Simulation summary

According to r²SCAN, the (231) surface plane of MgPd4 (space group I4/m) has a surface energy of 1.60 J/m2.
At the r²SCAN level, Na2SiO3 (space group Pnma) shows a volume of 12.7 Å³/atom. In the lab, Na2SiO3 (Cmc21) shows a volume of 12.58 Å³/atom (diffraction).
According to r²SCAN, the (10-11) surface plane of MnFe6Co (space group R-3m) has a surface energy of 2.49 J/m2.
According to r²SCAN, RbCuHfSeS2 (space group Cmcm) has an electronic permittivity by r2SCAN of 6.64.
At the r²SCAN level, WNi3P12 (space group R-3) shows a bulk modulus of 129 GPa.
At the HSE06 level, LiNb6O12 (space group P-1) shows a calculated band gap of 0.00 eV.
According to r²SCAN, Fe7Pd3 (space group P4/mmm) has a net magnetic moment of 2.18 μB/atom.
At the HSE06 level, Ac2Zr2O7 (space group Imma) shows a formation energy of -3.56 eV/atom.
At the r²SCAN level, the (010) surface plane of Cd27Be6Ga2S35 (space group P1) shows a surface energy of 0.60 J/m2.
At the r²SCAN level, BaTa2O6 (space group P-31m) shows a volume of 15.7 Å³/atom.
According to HSE06, AlN has a formation energy of -1.51 eV/atom. In experiments on it, the formation enthalpy is -318.4 kJ/mol (wurtzite, 300 K).
According to r²SCAN, Pt8Zn6Te (space group P4/mmm) has a shear modulus of 63 GPa and a Young's modulus of 168 GPa.
At the r²SCAN level, Cd2SnSiP4 (space group I-4) shows a shear modulus of 36 GPa and a Young's modulus of 93 GPa.
At the r2SCAN+rVV10 level, Sr4Bi2O (space group I4mm) shows a volume of 31.3 Å³/atom.
At the r2SCAN+rVV10 level, Nb4XeF22 (space group P1) shows a formation energy of -3.05 eV/atom.
At the r²SCAN level, CoFe4Te4 (space group I4) shows a volume of 20.2 Å³/atom.
According to GGA-PBEsol, V3Re4N5 (space group P-6m2) has a volume of 9.8 Å³/atom.
At the r²SCAN level, NbCoSi (space group Pnma) shows a formation energy of -0.69 eV/atom.
According to r²SCAN, LiTa2N3 (space group P3_112) has a mean surface energy of the equilibrium shape of 1.30 J/m², a share of the equilibrium shape on its main form of face of 100 %, a flatness of the equilibrium shape of 1.01, an elongation of the equilibrium shape of 1, a sphericity of the equilibrium shape of 0.81 and a formation energy of a 5 nm particle of -1.187 eV per atom.
According to a learned potential, on slabs that it relaxed and DFT didn't, KNiMnSbO6 (space group P6322) has a mean surface energy of the equilibrium shape, from slabs that a learned potential relaxed and DFT didn't of 0.77 J/m², a share of the equilibrium shape on its main form of face, from slabs that a learned potential relaxed and DFT didn't of 46 %, a flatness of the equilibrium shape, from slabs that a learned potential relaxed and DFT didn't of 2.2, an elongation of the equilibrium shape, from slabs that a learned potential relaxed and DFT didn't of 1 and a sphericity of the equilibrium shape, from slabs that a learned potential relaxed and DFT didn't of 0.84.
According to r²SCAN, a neutral N vacancy in Mo24N13 (space group Pm) has a change of the net moment by a vacancy of 0.00 μB.
At the HSE06 level, La3In2Al3O12 (space group Ia-3d) shows a calculated least direct gap of 5.25 eV and a calculated band gap with spin-orbit coupling of 5.24 eV.
At the r²SCAN level, Hf2Ta4C5 (space group P3_112) shows a shear modulus of 178 GPa and a Young's modulus of 434 GPa.
According to HSE06 (on a learned potential's structures, which DFT didn't relax again where its forces were small, with any size correction from that potential's own relaxations, and in HSE06's lattice), LuTi2O5F (space group Pnma) (ion: Cu, by: interstitial, directions: 1) has a migration barrier for interstitial Cu along the easiest path, by HSE06 of 2.04 eV.